DFT results

Crystal, Space group, System, Functional, Remark, Calculated VBM–CBM gap [eV], expt.
C9H5N, "P-1, no. 2", under an applied pressure of 0.5 GPa, r2SCAN+rVV10, -, 3.0, -
tetragonal PbTiO3, -, shear strain of +0.75% between the [110] and [001] directions, TASK, doubtful: the differences between the cells may be largely numerical noise or rounding, 2.8, -
Zr2N2Te, "Immm, no. 71", "biaxial ε∥ = +1%, (001) plane", HSE, -, 1.0, -
Ge2Si2C, "Imm2, no. 44", "biaxial ε∥ = -3.6%, (100) plane", HSE, -, 0.0, -
Mn16PbGe, C2/m, -, HSEsol, -, 0.0, -
Cs2Zn2SbP, "P-6m2, no. 187", "ordering with P-6m2 symmetry, 0% of pairs unlike", HLE16, -, 0.4, -
Cd3Mg3SSe5, "P3m1, no. 156", -, evGW@r2SCAN, -, 2.8, -
InAl4P4Sb, "R3m, no. 160", "biaxial ε∥ = +1%, (0001) plane", HSE, -, 1.0, -
Bi3SbS2Te4, "R3m, no. 160", -, TPSSh, -, 1.0, -
φ-AgIn2, "I4/mcm, no. 140", "uniaxial strain ∥ [110]: +1.5%, transverse dimensions constant", vdW-DF3-opt1, -, 0.0, "unstrained AgIn2 (C16, I4/mcm): band gap = 0 eV (a metal, no gap)"
BTe3O3F15, "P63/m, no. 176", "biaxial ε∥ = +1.5%, (0001) plane", evGW0@r2SCAN, -, 9.7, -
TiCoRhSi, "Cmmm, no. 65", "biaxial ε∥ = -1%, (001) plane", WC, -, 0.0, -
CoAuInSb, "P2/m, no. 10", -, MN12-SX, -, 0.0, -
Pb2Zn3Se3Te2, "R3m, no. 160", under an applied pressure of 1 GPa, PBEsol+D3(BJ), -, 0.5, -
Al5NAs2Bi2, "R3m, no. 160", -, HSE, -, 0.0, -
BaCu2O3, "Cmmm, no. 65", "biaxial ε∥ = +0.5%, (001) plane", PBEsol+DMFT, -, 1.3, -
C18H10Cl2O2S2, "P-1, no. 2", under an applied pressure of 0.5 GPa, GW (G0W0 from HSE06), -, 3.2, "C18H10Cl2O2S2 (P-1) at ambient pressure: optical gap = 2.08 eV (295 K, optical spectroscopy)"
Li2MgGe, "F-43m, no. 216", in the Li2MgSi lattice, GGA-PBEsol, doubtful: the gap is so narrow that the bands may be crossed or inverted, 0.0, -
VIr4Pd3, I4/mmm, -, HSEsol, -, 0.0, -
Ba3FeTa2O9, "P-3m1, no. 164", -, PBEsol+DMFT, -, 1.6, -
ZnSc2SnO6, "R3, no. 146", in the ZnIn2SnO6 lattice, r²SCAN, -, 3.5, -
ordered Cd0.5Hg0.5S, "R3m, no. 160", "+1.5% (10-10) biaxial strain, out-of-plane dimension fixed", HSE, -, 1.0, -
Al3Se2S, C2/m, C2/m order, SG4, -, 0.0, -
Mg4Zn4S7Se, "P3m1, no. 156", "+3% (10-10) biaxial strain, out-of-plane dimension fixed", TASK, -, 3.4, -